Crystal & Space group & System & Functional & Volume [Å³ per atom] & lab value \\
\hline
CrMnAs$_2$ & Pmc2$_1$ & - & PBEsol & 13.8 & - \\
B4 MgO & - & - & SCAN & 11.7 & MgO (Fm-3m): volume = 9.33 Å³/atom (298 K, diffraction) \\
chalcopyrite MgSiN$_2$ & - & +2.25% biaxial strain in the (001) plane & MACE-MPA-0 (machine-learned potential) & 10.9 & - \\
MoTa$_2$VO$_8$ & Cm & -1% biaxial strain in the (001) plane & PBE & 13.1 & - \\
ZrTaCSi & R3m & at 3 GPa & PBE & 14.9 & - \\
ReSTe & R3m & +1% biaxial strain in the (0001) plane & PBE+D3(BJ) & 20.0 & unstrained ReSTe (F-43m): volume = 21.19 Å³/atom (diffraction) \\
GeHfO$_3$ & I4/m & - & PBEsol & 15.4 & - \\
ordered GaSb$_{0.25}$As$_{0.75}$ & P-43m & - & PBEsol & 24.8 & - \\